Simulation summary

Formula; Symmetry; System; Theory; Remark; Result; lab value
Fe4O5; Cmcm; -; r2SCAN meta-GGA; -; cohesive energy 5.16 eV per atom; -
Cr3B4; Immm, #71; -; B3LYP; -; energy of formation -0.2 eV per atom; formation enthalpy -281.2 kJ/mol, or -0.4163 eV/atom (orthorhombic, 298 K)
fluorite TbO2; Fm-3m; 4f electrons in the valence; HSE06 hybrid DFT; -; computed least direct gap 2.66 eV; optical gap 2.0 eV (for charge transfer from O 2p to Tb 4f, at an unstated temperature, by diffuse reflectance)
KAsSe2; Cc, #9; based on the r²SCAN-rVV10 crystal structure; evGW0; -; computed least direct gap 3.11 eV; -
CsCl-type GaRh; -; -; r2SCAN+D3; -; energy of formation -0.8 eV per atom; formation enthalpy -146.4 kJ/mol (powder, high-temperature direct synthesis calorimetry)
3C-carborundum; -; -; DFT-LDA; without LO-TO splitting; top optical phonon 798 cm⁻¹; highest zone-centre phonon 797.5 cm⁻¹ (3C (zinc blende), 292 K, FTIR reflectance)
stannite copper zinc tin selenide; -; -; PET-OMat, harmonic, on a structure that the potential relaxed and DFT didn't; without LO-TO splitting; top optical phonon 214 cm⁻¹; Cu2ZnSnSe4 (I-4): highest zone-centre phonon 236 cm⁻¹ (powder, Raman)
spinel cadmium thioindate; -; -; BEEF-vdW; -; volume 24 Å³ per atom; volume 22.48 Å³/atom (diffraction)
Fe2Ca3Si3O12; Ia-3d, #230; -; BLYP; -; "isotropic shear modulus 72.0 GPa; isotropic Young's modulus 182 GPa; isotropic Poisson's ratio 0.264; elastic constant C11 229 GPa; elastic constant C12 77.8 GPa; elastic constant C13 77.8 GPa"; shear modulus 90 GPa (andradite garnet), C11 289 GPa (andradite, garnet, single crystal, 298 K, 96 mol% andradite), C12 92 GPa (andradite, garnet, single crystal, 298 K, 96 mol% andradite)
MoBi2O6; P21/c, #14; -; DFT (PBEsol); -; energy of formation -1.7 eV per atom; -
manganese bismuth telluride; R-3m, #166; -; revPBE; it relaxed far from the starting structure; spin moment of Mn 4.33 μB; ordered moment 4.04 μB (for Mn, 10 K, neutron powder diffraction)
CsCl-type thallous bromide; Pm-3m, #221; -; r2SCANh; -; lattice constant a 3.997 Å; a = 3.97 Å (CsCl type, 298 K)
orthorhombic silicon(IV) selenide; Ibam, #72; based on the r²SCAN-rVV10 crystal structure; PBE0; -; computed least direct gap 3.57 eV; -
ZnAs; Pbca; on the r2SCAN structure; HSE06 hybrid DFT; -; computed band gap 0.9 eV; band gap 0.9 eV (diffuse reflectance)
iridium; -; -; r2SCAN+D3; -; "isotropic shear modulus 248 GPa; isotropic Young's modulus 614 GPa; isotropic Poisson's ratio 0.239; elastic constant C11 655 GPa; elastic constant C12 260 GPa; elastic constant C13 260 GPa"; shear modulus 214 GPa, Young's modulus 510 GPa (298 K, annealed), Poisson's ratio 0.26, C11 580 GPa (fcc, 298 K), C12 242 GPa (single crystal, 300 K)
AlB2-type zirconium boride; P6/mmm, #191; -; vdW-DF3-opt2; -; energy of formation -1.1 eV per atom; formation enthalpy -78 kcal/mol (hexagonal)
brucite magnesium dihydroxide; -; -; PBE0; -; computed least direct gap 6.92 eV; -
rutile SnO2; P42/mnm; -; DFT (PBEsol); -; electronic permittivity 4.70; electronic permittivity 4 (rutile, directional average)
orthorhombic europium trifluoride; -; -; r2SCANh; -; volume 13 Å³ per atom; volume 12.74 Å³/atom (diffraction)
YSAG (yttrium scandium aluminium garnet); -; -; B3LYP; -; computed band gap 6.4 eV; band gap 6.0 eV (garnet, 298 K)
spinel CdCr2O4; Fd-3m; -; rev-vdW-DF2; -; computed band gap 1.3 eV; -
W5B21; P63/m, #176; -; revPBE; -; "lattice constant a 9.033 Å; lattice constant c 6.385 Å"; -
beta-PbO2; P42/mnm; -; vdW-DF2; -; energy of formation -1.0 eV per atom; formation enthalpy -276.65 kJ/mol (298 K)
La2Ti2O7; P21; on the r2SCAN structure; r2SCAN with independent particles and HSE06's gap, at 589 nm; -; "refractive index 2.24; birefringence 0.0592"; -